- ordered In0.5Ga0.5Se, 2D sheet: r²SCAN (remark: doubtful) conduction band minimum below the vacuum level 4.1 eV
- orthorhombic zirconia (100) (space group No. 29), film thickness 8.0 Å: GGA-PBE (remark: doubtful: the cells may differ in a second way, such as a distortion that only some of them made, so their differences needn't come from the stated change) conduction band minimum below the vacuum level 3.4 eV [measured: ZrO2 (phase not stated): electron affinity = 2.4 eV]
- tetragonal GaAl2P3 (100) (space group No. 119), film thickness 7.7 Å: GGA-PBE conduction band minimum below the vacuum level 4.3 eV
- cubic boron nitride (110) (space group No. 216), film thickness 7.7 Å: GGA-PBEsol conduction band minimum below the vacuum level 4.2 eV [measured: BN (cubic, F-43m): electron affinity = -0.3 eV]
- C-type lutetium pyrosilicate (110), film thickness 5.3 Å: HSE06@PBE conduction band minimum below the vacuum level 2.5 eV
- 1T-tin disulfide, 2D sheet, 1 ML: DFT-LDA conduction band minimum below the vacuum level 5.4 eV [measured: SnS2 (P-3m1): electron affinity = 4.16 eV (single crystal, 300 K, slight surface contamination, possible band bending, XPS and IPES)]
- rhombohedral antimony telluride (space group No. 166), 2D sheet, 2-layer slab: vdW-DF-cx conduction band minimum below the vacuum level 4.3 eV
- HfSSe (space group Cm), sheet, 1 layer: r2SCAN+D3(BJ) conduction band minimum below the vacuum level 5.0 eV
- 6H-zinc sulfide (10-10) (space group No. 186), film thickness 4.4 Å: HSE06@PBE conduction band minimum below the vacuum level 3.8 eV [measured: ZnS (phase not stated): electron affinity = 3.8 eV]
- monoclinic Mg2ZnCl6 (space group No. 12), 2D sheet, 1 ML: HSE06@PBE conduction band minimum below the vacuum level 2.6 eV
- orthorhombic AlGa2As3 (010) (space group No. 36), film thickness 10.4 Å: DFT-LDA conduction band minimum below the vacuum level 4.1 eV
- trigonal Zn3SSe2 (11-20) (space group No. 156), film thickness 8.0 Å: GGA-PBEsol conduction band minimum below the vacuum level 3.9 eV
- hexagonal gallium telluride (space group No. 194), 2D sheet, 3-layer slab: DFT-LDA conduction band minimum below the vacuum level 4.3 eV
- orthorhombic ordered Ga0.5Al0.5P (010) (space group No. 26), film thickness 20.0 Å: r²SCAN conduction band minimum below the vacuum level 3.7 eV
- hexagonal cadmium sulfide (11-20), film thickness 6.3 Å: revPBE conduction band minimum below the vacuum level 3.9 eV [measured: CdS (P63mc): electron affinity = 4.5 eV]
- Li5Cl3Br2 (space group R-3m), (11-20) surface, 7.2 Å film: HSE conduction band minimum below the vacuum level 1.4 eV
- monoclinic Ag3In2BiO6 (010) (space group No. 12), film thickness 15.3 Å: r²SCAN conduction band minimum below the vacuum level 3.3 eV
- rhombohedral NaTaN2 (11-20) (space group No. 166), film thickness 4.7 Å: r²SCAN conduction band minimum below the vacuum level 3.0 eV
- Cs2GeF6 (space group Fm-3m), (110) surface, 13.0 Å film: GGA-PBE conduction band minimum below the vacuum level 2.2 eV
- 1T-platinum diselenide, 2D sheet, 1 ML: optB88-vdW conduction band minimum below the vacuum level 4.5 eV
- rhombohedral zinc silicon nitride (11-20) (space group No. 160), film thickness 7.6 Å: HSE06@PBE conduction band minimum below the vacuum level 3.8 eV
- tetragonal MgAs2O6 (100) (space group No. 136), film thickness 6.7 Å: HSE06@PBE conduction band minimum below the vacuum level 5.8 eV
- aluminum nitride (11-20), film thickness 7.8 Å: DFT-LDA conduction band minimum below the vacuum level 3.3 eV [measured: AlN (wurtzite, P63mc): electron affinity = 1.9 eV (298 K)]
- rhombohedral copper aluminum ditelluride (11-20) (space group No. 166), film thickness 4.0 Å: GGA-PBE conduction band minimum below the vacuum level 3.3 eV
- gallium arsenide (110), film thickness 4.0 Å: PBE+D3(BJ) conduction band minimum below the vacuum level 3.7 eV [measured: electron affinity = 4.07 eV (single crystal, (110) face, photoelectric threshold minus gap)]
- rhombohedral GaBSb2 (11-20) (space group No. 160), film thickness 8.0 Å: PBEsol+D3(BJ) conduction band minimum below the vacuum level 4.4 eV
- indium phosphide (110), film thickness 10.5 Å: PBE+D3 conduction band minimum below the vacuum level 4.1 eV [measured: electron affinity = 4.4 eV ((110) face, derived from the photoelectric threshold)]
- orthorhombic aluminum monoxycarbide (100) (space group No. 46), film thickness 7.9 Å: GGA-PBE conduction band minimum below the vacuum level 4.5 eV
- CaMgSi (space group Pnma), (010) surface, 8.8 Å film: r²SCAN conduction band minimum below the vacuum level 2.9 eV
- trigonal Ge2SiC (11-20) (space group No. 156), film thickness 3.6 Å: RPBE conduction band minimum below the vacuum level 4.3 eV
- ordered Cd0.5Zn0.5S, (11-20)-oriented slab, film thickness ~8 Å, plane indexed on the ordered lattice: GGA-PBEsol conduction band minimum below the vacuum level 4.0 eV
- orthorhombic PbHfS3 (010) (space group No. 62), film thickness 3.8 Å: HSE06@PBE conduction band minimum below the vacuum level 3.6 eV